formula & symmetry & case & functional & remark & result & measured \\
\hline
ZrSSe & P3m1 & - & rev-vdW-DF2 & - & formation enthalpy -1.54 eV per atom & - \\
Cu4 P10 Sn1 & R3m & neutral P vacancy (site 4 of 4), 30-atom cell, chemical potentials of the pure elements & PBEsol & - & defect formation enthalpy ΔH$_f$ 2.14 eV & - \\
Hg1 Se2 Sn1 & Cm & two-dimensional crystal, 2L & PBE+D3(BJ) & - & orientationally averaged effective hole mass (harmonic average) 1.649 m_0 & - \\
Al3 Cd2 In1 O8 & R$\bar{3}$m & - & MACE-MPA-0 (machine-learned potential) & - & B$_0$ 152 GPa & - \\
Si3 Sn1 & R3m & Mg-for-Si substitution (site 2 of 6), 1 of 24 replaced & WC & - & theoretical gap between the highest occupied and lowest unoccupied levels 0.000 eV & - \\
Hf1 O4 Ti1 & P2$_1$2$_1$2 & neutral Hf vacancy, simulation box of 24 atoms & PBE0 & - & theoretical gap between the highest occupied and lowest unoccupied levels 2.586 eV; total magnetic moment per cell 4 μ_B; maximum local spin moment 0.698 μ_B & - \\
C15 CaPd$_2$ & Fd$\bar{3}$m & neutral Ca vacancy, simulation box of 24 atoms & PBEsol & - & mean outward displacement of first-shell atoms from the defect site -0.060 Å; largest displacement magnitude among host-lattice atoms 0.402 Å & - \\
scheelite-type SrWO$_4$ & - & (001) face, thickness t = 5.9 Å & r2SCAN & - & theoretical band-gap energy 4.93 eV & - \\
Mg1 O4 Zn3 & Pm$\bar{3}$m & neutral Zn-on-Mg antisite defect, simulation box of 32 atoms & PBEsol & - & theoretical largest gap near E$_F$ 1.063 eV; theoretical gap between the highest occupied and lowest unoccupied levels 1.063 eV & Mg0.25Zn0.75O (alloy, wurtzite, P63mc): band gap 3.8 eV (film, 300 K, optical absorption) \\
FeS & P4/nmm & sheet, 5 layers & LDA & doubtful & electron work function 5.09 eV & - \\
BeTe & F-43m & - & GFN1-xTB (tight binding) & - & average volume per atom 21.4 Å^3/atom & - \\
N2 Ti1 Zr1 & Pmmn & (010) face, thickness t = 8.8 Å & r²SCAN+rVV10 & - & DOS within ~0.2 eV of E$_F$ 0.406 states/eV per atom & - \\
Cd2 Ga1 P4 Ta1 & Pmm2 & Si-for-P substitution (next to 2 Cd and 2 Ta), 1 of 16 replaced & PBE0 & - & theoretical largest gap near E$_F$ 1.052 eV; theoretical gap between the highest occupied and lowest unoccupied levels 1.052 eV; total magnetic moment per cell 1 μ_B; maximum local spin moment 0.160 μ_B & - \\
Ca1 Ga2 & P6$_3$/mmc & (10$\bar{1}$0) face, thickness t = 7.7 Å & r2SCAN & - & electron work function 4.59 eV & - \\
Ge1 O4 Sn1 & Cmmm & (010) face, thickness t = 9.8 Å & LAK & - & electron affinity (EA) 5.98 eV & - \\
Fe4 Hf1 W1 & P6$_3$mc & - & r2SCAN & - & DOS within ~0.4 eV of E$_F$ 0.923 states/eV per atom; spin polarization near the Fermi level 22.61 %; maximum local spin moment 2.384 μ_B & - \\